Simulation summary

According to EAM (force field), A15 Mo3Pt (Pm-3n) has a compression modulus of 260 GPa.
According to MACE-MPA-0 (machine-learned potential), ZnInAlO4 (Imma) has a compression modulus of 160 GPa.
At the MACE-MPA-0 (machine-learned potential) level, La2ScInO6 (P21/c) shows a compression modulus of 150 GPa.
At the MACE-MPA-0 (machine-learned potential) level, orthorhombic TaNb2P3 (No. 43) shows a compression modulus of 212 GPa.
At the PET-MAD-S 1.6 (machine-learned potential) level, triclinic Ga2BSbP2 (No. 1) shows a compression modulus of 85 GPa.
At the PBE level, rhombohedral CuAlHfTiO6 (No. 146) shows a compression modulus of 170 GPa.
At the SevenNet-0 (machine-learned potential) level, orthorhombic FeCoNi (No. 44) shows a compression modulus of 123 GPa. Experiment gives FeCoNi (alloy, Fm-3m) a bulk modulus of 177 GPa (from single-crystal sound velocities).
At the MACE-MPA-0 (machine-learned potential) level, tetragonal ordered CdSe0.5S0.5 (No. 115) shows a compression modulus of 44 GPa.
At the MACE-MPA-0 (machine-learned potential) level, orthorhombic Al8N2As4SbP (No. 42) shows a compression modulus of 91 GPa.
At the GFN1-xTB (tight binding) level, triclinic AlIn3Ga2N6 (No. 1) shows a compression modulus of 87 GPa.
According to PBE, orthorhombic ordered Mg0.5Zn0.5O (No. 65) has a compression modulus of 114 GPa.
At the MACE-MPA-0 (machine-learned potential) level, orthorhombic ordered Ga0.8Al0.2Sb0.6As0.4 (No. 44) shows a compression modulus of 51 GPa.
At the PET-MAD-S 1.6 (machine-learned potential) level, monoclinic SnSi3Ge3C (No. 8) shows a compression modulus of 82 GPa.
According to SevenNet-0 (machine-learned potential), Cs3P2Br7Cl2 (Cm) has a compression modulus of 8 GPa.
According to PBE, trigonal Al6As2PSb3 (No. 157) has a compression modulus of 58 GPa.
According to EAM (force field), Ti4Fe3Co (Im-3m) has a compression modulus of 139 GPa.
According to PET-OMat-S (machine-learned potential), Pb4SeS3 (Pm-3m) has a compression modulus of 48 GPa.
At the MACE-MPA-0 (machine-learned potential) level, TiNiS2 (Imm2) shows a compression modulus of 94 GPa.
At the PBE level, YSc5N6 (C2/m) shows a compression modulus of 188 GPa.
At the PET-OMAD-S (machine-learned potential) level, YSc2AlN4 (Pmmm) shows a compression modulus of 196 GPa.
According to PET-OMat-S (machine-learned potential), tetragonal AuCu2AsS4 (No. 111) has a compression modulus of 70 GPa.
At the PET-OMat-S (machine-learned potential) level, tetragonal FeCo2Zn (No. 123) shows a compression modulus of 166 GPa.
According to PBE, cubic Yb4SO3 (No. 221) has a compression modulus of 92 GPa.
According to PET-OMat-S (machine-learned potential), WMoIrCo4Cu (Pm) has a compression modulus of 242 GPa.
At the Stillinger-Weber (force field) level, rhombohedral ordered Cd0.6Zn0.4S0.6Se0.4 (No. 160) shows a compression modulus of 67 GPa.
At the SevenNet-0 (machine-learned potential) level, rhombohedral SrZrPd2Sb2 (No. 160) shows a compression modulus of 58 GPa.
At the PET-OMAD-S (machine-learned potential) level, cubic TeSe3 (No. 229) shows a compression modulus of 74 GPa.
At the MACE-MPA-0 (machine-learned potential) level, CoNiCdGe (P4mm) shows a compression modulus of 131 GPa.
At the PET-MAD-S 1.6 (machine-learned potential) level, orthorhombic ordered Ta0.25Nb0.75N (No. 44) shows a compression modulus of 239 GPa.
At the SevenNet-0+D3(BJ) (machine-learned potential) level, monoclinic Hf2ZrS2Se4 (No. 8) shows a compression modulus of 37 GPa.
According to PET-MAD-S 1.6 (machine-learned potential), monoclinic Cu3Al4 (No. 12) has a compression modulus of 106 GPa.
At the PBE level, Be3ZnSTeSe2 (Cm) shows a compression modulus of 68 GPa.